formula	symmetry	lab value	theory	remark	result
Nb3Mn2Fe	#123	-	MACE-MPA-0 (machine-learned potential)	-	shear modulus (Hill average) 74.21 GPa; Young's modulus (Hill average) 199.2 GPa; elastic constant C11 339.2 GPa; elastic constant C12 156.2 GPa; elastic constant C13 147.5 GPa; elastic constant C33 311.4 GPa
AgHg2AlS4	#121	-	PET-MAD-S 1.6 (machine-learned potential)	-	shear modulus (Hill average) 16.84 GPa; Young's modulus (Hill average) 46.14 GPa; elastic constant C11 76.70 GPa; elastic constant C12 53.91 GPa; elastic constant C13 52.03 GPa; elastic constant C33 65.12 GPa
ErMnFe4	#216	-	PET-OMat-S (machine-learned potential)	-	shear modulus (Hill average) 56.69 GPa; Young's modulus (Hill average) 139.2 GPa; elastic constant C11 153.2 GPa; elastic constant C12 50.94 GPa; elastic constant C44 60.75 GPa; Poisson's ratio (Hill average) 0.227
MgPb2SnSe4	#12	-	DFT-PBEsol	-	shear modulus (Hill average) 28.44 GPa; Young's modulus (Hill average) 72.84 GPa; Poisson's ratio (Hill average) 0.281; longitudinal speed of sound in a polycrystal 3.653 km/s; transverse speed of sound in a polycrystal 2.017 km/s
Ge4SnSi2C	#6	-	MACE-MPA-0 (machine-learned potential)	doubtful: it relaxed to a cell whose proportions differ from the given one's by over 8%	shear modulus (Hill average) 23.03 GPa; Young's modulus (Hill average) 61.96 GPa; highest zone-centre vibration of the computed cell 466.1 cm⁻¹; energy of mixing from Ge4Si3C and Ge4Sn3C in the Pm structure 30.27 meV/atom; Poisson's ratio (Hill average) 0.345; Vickers hardness (empirical estimate) 3.478 GPa
LiNbO3-type MgSiO3	-	MgSiO3 (orthorhombic perovskite (Pbnm), Pnma): shear modulus = 175 GPa (300 K, Brillouin light scattering); MgSiO3 (phase not stated): Young's modulus = 90 GPa (ceramic)	rigid-ion Morse (force field)	-	shear modulus (Hill average) 93.39 GPa; Young's modulus (Hill average) 243.7 GPa; elastic constant C11 423.3 GPa; elastic constant C12 174.7 GPa; elastic constant C13 97.68 GPa; elastic constant C33 324.1 GPa
TiIr2	#65	-	MACE-MPA-0 (machine-learned potential)	-	shear modulus (Hill average) 119.4 GPa; Young's modulus (Hill average) 313.1 GPa; Poisson's ratio (Hill average) 0.311; longitudinal speed of sound in a polycrystal 5.183 km/s; transverse speed of sound in a polycrystal 2.714 km/s; elastic Debye temperature 368.5 K
Hf2SbS	#160	-	MACE-MPA-0 (machine-learned potential)	-	shear modulus (Hill average) 47.72 GPa; Young's modulus (Hill average) 125.3 GPa; elastic constant C11 150.6 GPa; elastic constant C12 72.68 GPa; elastic constant C13 98.03 GPa; elastic constant C33 181.2 GPa
Cs2RbIrO6	#225	-	DFT-PBEsol	-	shear modulus (Hill average) 14.85 GPa; Young's modulus (Hill average) 39.44 GPa; elastic constant C11 84.96 GPa; elastic constant C12 14.92 GPa; elastic constant C44 7.63 GPa
Ta2WReP4	#187	-	SevenNet-l3i5 (machine-learned potential)	-	shear modulus (Hill average) 91.34 GPa; Young's modulus (Hill average) 242.7 GPa; elastic constant C11 289.6 GPa; elastic constant C12 154.0 GPa; elastic constant C13 223.0 GPa; elastic constant C33 475.5 GPa
Ga4P2AsSb	#156	-	GFN1-xTB (tight binding)	-	shear modulus (Hill average) 27.67 GPa; Young's modulus (Hill average) 72.31 GPa; elastic constant C11 99.96 GPa; elastic constant C12 49.93 GPa; elastic constant C13 32.41 GPa; elastic constant C33 132.3 GPa
InGaAl4As6	P3m1	-	PET-MAD-S 1.6 (machine-learned potential)	-	shear modulus (Hill average) 36.73 GPa; Young's modulus (Hill average) 92.92 GPa; elastic constant C11 119.3 GPa; elastic constant C12 45.36 GPa; elastic constant C13 30.36 GPa; elastic constant C33 141.8 GPa